First-principles data

Compound; Space group; System; Functional; Remark; Result; measured
scandium manganese platinum germanide (Sc3Mn2PtGe3); Amm2; FM state; r²SCAN+rVV10; -; magnetic moment 0.8 μB per atom; -
U-Pd-Sn compound UPd4Sn; F-43m; -; HSE06; -; magnetic moment 0.4 μB per atom; -
AlAs3Ga3N; P3m1; -; BLYP; -; volume 22 Å³ per atom; -
Heusler Co2FeGa; -; under an applied pressure of 6 GPa; PBEsol+SOC; -; "density of states within about 0.2 eV of the Fermi level 0.323 states/eV per atom; largest spin moment on one atom 2.708 μB; largest orbital moment on one atom, in size 0.051 μB"; -
RbV2S2O; P4/mmm; on the lattice of CsV2S2O; PBEsol; -; bulk modulus 54 GPa; -
MnO6PbTe; P312; -; LDA; not the ground state; calculated band gap 0.7 eV; -
Hf-Au-Mn compound HfAuMn; I4mm; -; PBEsol; not the ground state; magnetic moment 0.0 μB per atom; -
Ni-Ga compound Ni3Ga; I4/mmm; -0.75% strain applied along the [110] axis; AM05; -; mean Fermi velocity 1.841 10⁵ m/s; -
Y-Co-Ni-Sn compound YCoNi3Sn6; Cm; under biaxial strain of -3% in the (001) plane; r²SCAN; -; "lattice constant a 9.072 Å; lattice constant b 9.189 Å; lattice constant c 6.772 Å; density 8.235 g/cm³; mean distance to the nearest neighbour 2.534 Å; shortest distance from Y to its first shell of neighbours 3.137 Å"; -
Mg2Ga2Sn3; P-1; -; PBEsol; doubtful: the cells may differ in a second way, such as a distortion that only some of them made, so their differences needn't come from the stated change; mean distance from the Mg site to its 9 nearest neighbours 3.196 Å; -
C8H16N2O8S2; P-1; under an applied pressure of 4 GPa; r²SCAN+D3(BJ); -; volume 8 Å³ per atom; C8H16N2O8S2 (P-1) at ambient pressure: volume 9.32 Å³/atom (295 K, diffraction)
H6NaO6P; P2_12_12_1; under an applied pressure of 7.5 GPa; r²SCAN; -; static dielectric constant 6; -
lithium zinc scandium oxide (LiZn2ScO4); I-42m; -; PBEsol; -; calculated smallest direct gap 2.778 eV; -
W-Ni compound WNi7; Fm-3m; -; TM; doubtful; volume 11 Å³ per atom; -
UIr; P21/c; +4.5% uniaxial strain along [010], other dimensions held; PBEsol; -; "density of states within about 0.4 eV of the Fermi level 2.540 states/eV per atom; spin polarisation near the Fermi level 51.35 %; largest spin moment on one atom 1.380 μB; energy relative to the unstrained cell 19.09 meV/atom; uniaxial stress, positive in tension 6.762 GPa"; unstrained UIr (P21/c): ordered moment 0.6 μB (for U)
CSe2; Pa-3; -; HSE06; -; calculated band gap 3.2 eV; -